Computed values

LuFe4Al8 [I4/mmm]; r²SCAN; largest atomic moment 1.95 μB; magnetisation 0.43 T; size of the spin polarisation at Fermi level 45 %; lead of parallel spins over the best other order 5 meV per magnetic atom [observed: ordered moment = 1.3 μB (for Fe)]
LaNiO3 [I4/mcm]; r2SCAN+U; density 7.19 g/cm³; energy above competing phases -38 meV/atom; states at Fermi level 0.12 per eV per atom [observed: LaNiO3 (rhombohedral, R-3c): density = 7.219 g/cm³]